Computed values

W₂Mo₂Al₃Pt intermetallic (space group Cmm2, no. 35)
functional: PET-OMat-S (machine-learned potential)
volume: 15.5 Å³/atom

Hf₃In₂Al intermetallic (space group P4/mmm, no. 123)
functional: GGA-PBEsol
electron-phonon resistivity at 300 K: 17.5 μΩ-cm

iron cobalt nickel silicide Fe₆Co₂NiSi₃ (space group Imm2, no. 44)
functional: HSE12
total magnetic moment per atom: 1.67 μ_B/atom

AgAlS2 (space group R-3m)
functional: GGA-PBEsol
calculated band gap Eg: 1.59 eV
measured: AgAlS2 (I-42d): band gap = 3.13 eV (single crystal, room-temperature gap)

vanadium tantalum niobium carbide VTa₄NbC₆ (space group P3̄m1, no. 164)
functional: GGA-PBEsol
E_f: -0.64 eV per atom

Au3Cu (space group Pm-3m)
functional: HSE
remark: doubtful
N(E) within ~0.2 eV of EF: 0.286 states/eV per atom

AgCu2Sn (space group I-4m2), on the lattice of AgCu2Al
functional: HSE
N(E) within ~0.2 eV of EF: 0.175 states/eV per atom
mean Fermi velocity ⟨vF⟩: 13.63 10⁵ m/s

Ni₅In intermetallic (space group P6̄2m, no. 189)
functional: r²SCAN
remark: doubtful
K0: 173 GPa

β-Sn (space group I41/amd), +1.5% uniaxial strain along [100], other dimensions held
functional: HSE
lowest optical-branch frequency at the BZ center (negative for an imaginary mode): 45.28 cm^-1

RbVOBr₄ (space group C2, no. 5)
functional: SOGGA
K0: 8 GPa

HfTiMnIr (space group P4mm)
functional: r²SCAN
lowest optical-branch frequency at the BZ center (negative for an imaginary mode): 119.8 cm^-1

CaAg2SiS4 (space group I-42m)
functional: vdW-DF-C09
remark: doubtful: it relaxed to a cell whose proportions differ from the given one's by over 8%
directional harmonic mean hole mass ⟨1/mh*⟩⁻¹: 0.627 m0